Computed values

crystal & symmetry & system & measured & functional & remark & result \\
\hline
Fm-3m SrF2(110) on F-43m SiGe(110), fit 2 & - & - & - & r²SCAN+rVV10 with HSE06 band edges & - & valence-band edge of the film above that of the substrate -3.68 eV; conduction-band edge of the film above that of the substrate 4.38 eV \\
cubic calcium telluride (100)/trigonal SrMg2As2(0001) & - & - & - & r²SCAN+rVV10 with HSE06 band edges & - & valence-band edge of the film above that of the substrate -0.503 eV; conduction-band edge of the film above that of the substrate -0.337 eV \\
P-3m1 MgCl2(0001) on R-3m KBiS2(10-11) & - & - & - & r²SCAN+rVV10 with HSE06 band edges & - & valence-band edge of the film above that of the substrate -4.04 eV; conduction-band edge of the film above that of the substrate 1.27 eV \\
monoclinic titanium trisulfide (001)/cubic silicon(111) & - & - & - & r²SCAN+rVV10 with HSE06 band edges & - & valence-band edge of the film above that of the substrate 0.292 eV \\
P-4m2 AlInAs2(100) [zincblende (110)] on Fm-3m ZrO2(110) & - & - & - & r²SCAN+rVV10 & - & interfacial work of separation 1.21 J m-2; minimum distance across the interface d_min 1.72 angstrom; interface dipole potential step ΔV 2.46 eV \\
cubic LaRu2(110) on orthorhombic AlGaN2(100) [wurtzite (11-20)] & - & - & - & r²SCAN+rVV10 & - & minimum distance across the interface d_min 2.08 angstrom; interface dipole potential step ΔV -1.41 eV \\
bcc molybdenum(110) on hexagonal tungsten disulfide (0001) & - & - & - & r²SCAN+rVV10 & - & minimum distance across the interface d_min 2.45 angstrom; interface dipole potential step ΔV 0.0995 eV \\
Mg6CdZnO8 & P4/mmm & (112) surface & - & r2SCAN meta-GGA & - & surface energy per unit area 2.16 J m-2 \\
hexagonal ruthenium(10-11) on hcp osmium(10-11), coincidence cell 3 & - & - & - & r²SCAN+rVV10 & - & interfacial work of separation 7.75 J m-2; minimum distance across the interface d_min 2.64 angstrom; contact potential difference Φ(film) − Φ(substrate) -0.362 eV \\
L12 VRh3(110) on rhombohedral lanthanum aluminate (11-20) & - & - & - & r²SCAN+rVV10 & this method failed a lab check: work of separation & interfacial work of separation 2.46 J m-2 \\
In4GaN5 & P21 & - & Ga0.2In0.8N (alloy, P63mc): band gap 0.98 eV (film, 10 K, photoluminescence) & HSE06 hybrid DFT & - & calculated band gap 1.05 eV \\
fcc silver(110) on cubic Ca3SnO(110) & - & - & - & r²SCAN+rVV10 & this method failed a lab check: work of separation & interfacial work of separation 1.52 J m-2 \\
HfGe/silicon(100) interface & - & - & - & r²SCAN with HSE06 band edges & - & n-SBH 0.341 eV; p-SBH 0.778 eV \\
iron(110) on dimolybdenum carbide (111) & - & - & - & r²SCAN+rVV10 & - & interfacial work of separation 4.06 J m-2; adhesion energy Wad (capped at twice the metal's surface energy) 4.06 J m-2; equilibrium wetting angle θeq 64.6 °; interlayer distance at the interface 1.48 angstrom \\
tetragonal Nb5Se4(100) on hexagonal aluminum nitride (11-20) & - & - & - & r²SCAN+rVV10 & - & minimum distance across the interface d_min 2.08 angstrom; interface dipole potential step ΔV 0.0333 eV \\
rhombohedral cadmium chloride (0001)/monoclinic titanium trisulfide (10-1) & - & - & - & r²SCAN+rVV10 with HSE06 band edges & - & valence-band edge of the film above that of the substrate -3.13 eV; conduction-band edge of the film above that of the substrate 0.642 eV \\
TiSi2 on BAs(001) & - & - & - & r2SCAN meta-GGA & - & interface energy 1.25 J m-2 \\
Fm-3m CaS(100) on R-3m CsICl2(12-32), fit 2 & - & - & - & r²SCAN+rVV10 & - & interfacial work of separation 0.196 J m-2; minimum distance across the interface d_min 2.86 angstrom; interface dipole potential step ΔV 0.831 eV \\
lanthanum gallate/sodium antimonate heterojunction, (001) orientation, at the in-plane lattice constant of Ba0.5Sr0.5TiO3 & - & - & - & a dielectric-dependent hybrid + SOC & - & valence-band edge of the first layer above that of the second layer 0.584 eV; calculated bandgap of the first layer 5.60 eV; calculated bandgap of the second layer 2.95 eV \\
cubic barium fluoride (110)/rock-salt lithium iodide (110), coincidence cell 3 & - & - & - & r²SCAN+rVV10 with HSE06 band edges & - & valence-band edge of the film above that of the substrate -3.47 eV; conduction-band edge of the film above that of the substrate 0.403 eV \\
BaxPb1−xTiO3 (x = 0.5)/NaTaxSb1−xO3 (x = 0.5) heterojunction, (001) orientation, at the in-plane lattice constant of Ba0.5Pb0.5TiO3 & - & - & - & a dielectric-dependent hybrid + SOC & - & valence-band edge of the first layer above that of the second layer 1.39 eV; calculated bandgap of the first layer 2.55 eV; calculated bandgap of the second layer 4.85 eV \\
cubic rubidium bromide (100) contacted by fcc platinum(111) & - & - & - & r²SCAN+rVV10 with HSE06 band edges & this method failed a lab check: a barrier's change between two metals on one substrate & n-SBH 2.64 eV; p-SBH 2.72 eV \\
rhombohedral La4Ti3O12(10-14)/orthorhombic barium titanate (100) & - & - & - & r²SCAN+rVV10 with HSE06 band edges & - & valence-band edge of the film above that of the substrate 0.0391 eV; conduction-band edge of the film above that of the substrate 1.02 eV \\
cubic calcium sulfide (100) on cubic silicon(100), coincidence cell 3 & - & - & - & r²SCAN+rVV10 & - & minimum distance across the interface d_min 2.33 angstrom; interface dipole potential step ΔV -1.93 eV \\
P63/mmc NiAs(10-10) on Fm-3m NaCl(100) & - & - & - & r²SCAN+rVV10 & this method failed a lab check: work of separation & interfacial work of separation 0.260 J m-2 \\
cubic TiW(100) [bcc (100)] on cubic calcium sulfide (100) & - & - & - & r²SCAN+rVV10 & this method failed a lab check: work of separation & interfacial work of separation 1.09 J m-2 \\
TiN on CdSe(0001) & - & - & - & r2SCAN meta-GGA & - & interface energy 1.26 J m-2 \\
fcc gold(111) on orthorhombic tin monosulfide (100) & - & - & - & r²SCAN+rVV10 & - & minimum distance across the interface d_min 2.70 angstrom; interface dipole potential step ΔV 0.889 eV \\
MgHf2Ti2Hg4B4 & P-3m1 & - & - & DFT (PBEsol) & - & net magnetization 0.00 Bohr magnetons per atom \\
cubic barium oxide (100)/tetragonal copper aluminum diselenide (101) & - & - & - & r²SCAN+rVV10 with HSE06 band edges & - & valence-band edge of the film above that of the substrate 0.447 eV; conduction-band edge of the film above that of the substrate 1.36 eV \\
Fd-3m C(100) on C2/c Nb2O5(111) & - & - & - & r²SCAN+rVV10 with HSE06 band edges & - & valence-band edge of the film above that of the substrate 2.42 eV; conduction-band edge of the film above that of the substrate 3.62 eV \\
cubic calcium selenide (100) contacted by hexagonal thulium(0001) & - & - & - & r²SCAN+rVV10 with HSE06 band edges & this method failed a lab check: a barrier's change between two metals on one substrate; 4f levels left out & n-SBH 0.191 eV; p-SBH 2.66 eV \\